Calculated properties

Al1 B4 Y1 in Cmmm was studied in r2SCAN meta-GGA, where its E_f equals -0.54 eV per atom. Within r²SCAN+U, copper pyrovanadate in Pnma is found to have a maximum local moment m_max of 0.72 μ_B, a magnetization of 0.00 T and a min(E_non-FM) − EFM of -4 meV per magnetic atom. Measurements on Cu2V2O7 (Fdd2) find an ordered moment of 0.84 μB (for Cu, 5 K, neutron powder diffraction). Within r²SCAN+U, the (101) facet of γ-tungsten trioxide is found to have a surface formation energy of 1.04 J/m2. HfZr2O3 in P-31m was studied in r2SCAN meta-GGA, where its E_f equals -2.74 eV per atom.